crystal & symmetry & case & functional & theoretical bandgap [eV] & experiment \\
\hline
Sb2SSeTe & - & sheet, +4.5% biaxial strain in its plane & HSE06@PBE & 0.95 & - \\
HfWRu2 & Pmmm & - & DFT-PBEsol & 0.00 & - \\
NiCoMo$_{2}$P$_{2}$ & P-62m, no. 189 & - & r2SCAN+rVV10 & 0.00 & - \\
GaAlO3 & Cm & at 6 GPa & PBE+D3(BJ) & 3.55 & GaAlO3 (alloy, R-3c): band gap 6.45 eV (film, XPS energy-loss onset) \\
Ge$_{5}$Si$_{7}$ & Cm, no. 8 & +1% biaxial strain in the (001) plane & DFT-PBEsol & 0.30 & - \\
AlInScN$_{3}$ & P-3m1, no. 164 & P-3m1 order with 33% unlike pairs & PBE0 & 3.64 & - \\
Sc$_{3}$Ge$_{2}$N$_{3}$O$_{4}$ & I-4m2, no. 119 & - & DFT-r2SCAN & 1.68 & - \\
Co9S8 & Fm-3m & -3% uniaxial strain along [001] & DFT-PBEsol & 0.00 & unstrained Co9S8 (Fm-3m): band gap 0 eV (metallic, no gap) \\